compound & symmetry & case & experimental value & method & remark & cell volume per atom [Å³ per atom] \\
\hline
Ag$_2$B$_2$SSe$_3$ & P1, #1 & P1 order with 50% unlike pairs & - & PET-OMat-S (machine-learned potential) & - & 18.6 \\
CoNiGeSi3 & R3m & - & - & r²SCAN-L & - & 13.4 \\
molybdenum cobalt nickel silicide MoCoNi$_2$Si$_5$ & Imm2, #44 & - & - & SOGGA11 & - & 14.0 \\
iron cobalt sulfide FeCo$_2$S$_4$ & C2/m, #12 & - & - & DFT-r2SCAN & doubtful: it relaxed to a cell whose proportions differ from the given one's by over 8% & 14.8 \\
MnTeS$_2$ & R-3m, #166 & +1% biaxial strain in the (0001) plane & - & DFT (LDA) & - & 18.8 \\
La-Zn-Ga-Al compound LaZnGa$_2$Al$_4$ & P4/mmm, #123 & - & - & PBEsol+D3 & - & 18.7 \\
strontium molybdenum sulfide SrMoS$_3$ & Pm-3m, #221 & - & - & DFT (LDA) & - & 20.6 \\
Ca-La-Au-Ga compound CaLaAuGa & P-43m, #215 & - & - & DFT-PBEsol & - & 24.7 \\
MgZn2Hg2Te5 & Cm & - & - & PET-OMat-S (machine-learned potential) & - & 33.3 \\
laitakarite (Bi4Se3) & R-3m & +1.2% uniaxial strain along [0001] & unstrained Bi4Se3 (R-3m): volume 30.08 Å³/atom (diffraction) & GFN1-xTB (tight binding) & - & 27.5 \\
Pt6Co5Si & Cmmm & - & - & DFT-PBEsol & - & 13.0 \\
CaNiOS & Cmc2$_1$, #36 & - & - & DFT-PBEsol & - & 15.3 \\
Zr$_5$Se$_3$S & Cm, #8 & - & - & DFT-PBEsol & - & 21.0 \\
silver molybdenum bromide Ag$_2$MoBr$_6$ & R-3, #148 & -0.5% uniaxial strain along [11-20] & - & rev-vdW-DF2 & - & 26.9 \\
Mg-Pd compound MgPd$_2$ & Pnma, #62 & - & - & EAM (force field) & doubtful: it relaxed to a cell whose proportions differ from the given one's by over 8% & 16.6 \\
Ru-Co-Ni compound RuCo$_2$Ni$_2$ & C2/m, #12 & - & - & DFT-r2SCAN & - & 11.4 \\
La12In3Al & P4/mmm & - & - & PET-MAD-S 1.6 (machine-learned potential) & - & 32.5 \\
chromium arsenide CrAs$_2$ & P6$_3$/mmc, #194 & - & - & DFT-PBEsol & - & 16.7 \\
TaW3Se8 & P-6m2 & -1.6% biaxial strain in the (0001) plane & - & r²SCAN+rVV10 & - & 20.6 \\
Br & Pbcm, #57 & - & Br (Cmce): volume 32.57 Å³/atom (123 K, diffraction) & DFT (LDA) & - & 29.1 \\
molybdenum aluminum germanide MoAlGe & I4mm, #107 & - & - & SCAN & - & 14.9 \\
potassium scandium indium bromide KScIn$_2$Br$_6$ & R3, #146 & R3 order with 100% unlike pairs & - & MACE-MPA-0 (machine-learned potential) & - & 38.7 \\
cadmium beryllium mercury telluride CdBe$_2$HgTe$_4$ & I-42m, #121 & - & - & DFT-HSE06 & - & 28.3 \\
Ta-W-Ir compound TaWIr$_6$ & P-6m2, #187 & -2% biaxial strain in the (0001) plane & - & BEEF-vdW & - & 14.6 \\
Ba-Al compound BaAl$_4$ & I4/mmm, #139 & -0.75% biaxial strain in the (001) plane & - & SCAN & - & 23.2 \\
AsAl$_3$N$_2$P$_2$ & P3m1, #156 & - & - & OFR2 & - & 15.7 \\
Ta-Al compound Ta$_6$Al$_7$ & R-3m, #166 & -1% uniaxial strain along [11-20] & - & PET-OMat-S (machine-learned potential) & - & 16.2 \\
nickel oxide NiO & R-3m, #166 & -0.75% uniaxial strain along [1-100] & unstrained NiO (Fm-3m): volume 9.11 Å³/atom (diffraction) & PBEsol+U & - & 8.6 \\
lanthanum iridium gallium silicide LaIrGaSi & Cmcm, #63 & - & - & DFT-r2SCAN & - & 20.3 \\
Ba2AgSbO6 & I4/m & -2.4% uniaxial strain along [001] & - & SevenNet-0+D3(BJ) (machine-learned potential) & - & 14.7 \\
In$_4$Al$_2$P$_3$As$_3$ & P3m1, #156 & - & - & DFT-r2SCAN & - & 25.2 \\
U$_4$Te$_3$O$_4$ & I4/mmm, #139 & - & - & DFT-PBEsol & - & 18.9 \\